Computed values

[PBEsol] RhCo3 (Pm-3m): ΔE_f = 0.07 eV atom⁻¹
[HSE06+D3(BJ)] trigonal ordered Sn0.5Ge0.5S0.5Se1.5 (P3m1): calculated largest energy gap near the Fermi level = 0.656 eV, calculated occupied-unoccupied gap = 0.656 eV
[PBEsol+SOC] trigonal VInCsCl6(11-20) surface (P312), thickness t = 9.8 Å (remark: not the ground state; doubtful: the cells may differ in a second way, such as a distortion that only some of them made, so their differences needn't come from the stated change): maximum spin magnetic moment on a single atom = 2.381 μ_B
[LDA] Sn2Ge7Si7 (Pm), P substituting for Sn (next to 3 Ge and 1 Si), 1 in 4 (remark: doubtful: it includes the strain energy of another functional's geometry): substitution energy = 0.09 eV
[r2SCAN+rVV10] NbNiAl2 (P4/mmm), Cd substituting for Al, 1 in 16: substitution energy = 1.46 eV
[PET-OMAD-S (machine-learned potential)] orthorhombic Sn2Pd5 (Ibam) (remark: without LO-TO splitting): ω_max(Γ) = 227 cm-1
[sX-LDA] tetragonal ZnAl2Se4 (zinc aluminum selenide) (I-42m), (101) facet, thickness t = 9.7 Å: IP = 6.68 eV
[PBEsol] hexagonal Ta3CN2 (P-6m2): density of states N(E) averaged over approximately E_F ± 0.4 eV = 0.374 states/eV per atom
[vdW-DF-cx] orthorhombic Al3CuRu2(010) surface (Cmmm), thickness t = 6.2 Å: WF = 4.70 eV
[r2SCAN] BaCuCrAs2 (I-4m2): unit cell dimension a = 4.130 Å, lattice constant c = 12.95 Å
[PBEsol] Ni2AuAgSn4 (C2/m): density of states N(E) averaged over approximately E_F ± 0.2 eV = 0.443 states/eV per atom, Voigt–Reuss–Hill shear modulus = 39.72 GPa, modulus of elasticity (Hill average) = 105.9 GPa, ν_H = 0.333, aggregate compressional wave velocity V_P = 4.052 km s⁻¹, isotropic aggregate V_S = 2.027 km s⁻¹
[PET-OMAD-S (machine-learned potential)] tetragonal In2ScYN4(100) surface (I-4m2), thickness t = 9.4 Å: surface energy σ = 0.90 J m⁻²
[LDA] orthorhombic GaScMg(001) surface (Pnma), thickness t = 4.1 Å: density of states N(E) averaged over approximately E_F ± 0.2 eV = 1.289 states/eV per atom
[PBEsol] Rh3Pt4 (Fmmm): density = 17.97 g/cc, mean NN distance = 2.695 Å, average distance from Pt to its 12 nearest neighbors = 2.749 Å
[HSE06] Ru3Sc4Si, (110)-oriented slab, film thickness ~9 Å, plane indexed on the ordered lattice, Ir replacing the outermost Ru atoms: calculated band-gap energy = 0.00 eV
[r2SCAN] monoclinic Cu2MgSiS2Se2 (C2): unit cell dimension a = 11.83 Å, b lattice parameter = 5.531 Å, lattice constant c = 5.544 Å
[mTASK] triclinic BiPbPO5 (P-1): calculated largest energy gap near the Fermi level = 5.399 eV, calculated occupied-unoccupied gap = 5.399 eV
[r2SCAN] orthorhombic ordered Sn2CdTe1.5S1.5 (Amm2): ΔE_f = -0.34 eV atom⁻¹
[HSE06] Rh2S3 (Pbcn), (010) surface, 8.9 Å film: IP = 6.07 eV
[HISS] MoSi2-type Au2Al (I4/mmm), (100) surface, 11.7 Å film: WF = 4.58 eV
[r2SCAN] orthorhombic BiIn2Au3(010) surface (Cmcm), thickness t = 7.7 Å: density of states N(E) averaged over approximately E_F ± 0.2 eV = 0.511 states/eV per atom
[r2SCAN] hexagonal Pd6BaSi4 (P-6m2), Ga on the Si site (GaSi) (8-fold site), substitution level 1/12: density of states N(E) averaged over approximately E_F ± 0.4 eV = 0.382 states/eV per atom
[r2SCAN] tetragonal Fe2Ge3 (P-4c2): unit cell dimension a = 5.485 Å, lattice constant c = 8.894 Å [observed: a = 5.585, c = 8.94 Å]
[LDA] rhombohedral Al4Rh3(10-11) surface (R-3m), thickness t = 10.7 Å (remark: doubtful: it includes the strain energy of another functional's geometry): surface energy σ = 2.10 J m⁻²
[r2SCAN] trigonal Ga6P5Sb (P3m1), Sn on the Ga site (SnGa) (site 2 of 6), substitution level 1/24: unit cell dimension a = 3.944 Å, lattice constant c = 19.48 Å, average distance from the dopant site to its 4 nearest neighbors = 2.621 Å, lattice volume change on a per-atom basis = 1.323 %
[r2SCAN+rVV10] monoclinic NaO2Br (P2_1/c), neutral vacancy on the O sublattice (VO) (4-fold site), 32-atom simulation cell, with respect to the elemental phases: formation energy E_f = 0.22 eV
[r2SCAN] trigonal NbSi2 (niobium disilicide) (P3_112), W on the Nb site (WNb), substitution level 1/9: substitution energy = 0.86 eV
[HSE06] Sc4RhPdGa2 (R-3m), neutral Rh vacancy, 32-atom cell, from the pure elements (remark: doubtful: it includes the strain energy of another functional's geometry): formation energy E_f = 2.42 eV
[r2SCAN+D3(BJ)] monoclinic Ag9Mg2Sr (C2/m), In on the Ag site (InAg) (site 1 of 3), substitution level 1/27: density of states N(E) averaged over approximately E_F ± 0.4 eV = 0.340 states/eV per atom
[PBEsol] MnCu2TeO6 (R3), neutral Mn-on-Cu antisite (6-fold site), 40-atom cell: net spin magnetic moment per cell = 10 μ_B, maximum spin magnetic moment on a single atom = 2.500 μ_B
[PBEsol] tetragonal ZnCaBa (P4/nmm): V/N = 33.9 Å³/atom
[r2SCAN] tetragonal ZnNiPt2 (P4/mmm), Cu on the Ni site (CuNi), substitution level 1/8 (remark: doubtful: the cells may be in different spin or electronic states, so their differences needn't come from the stated change): substitution energy = -0.99 eV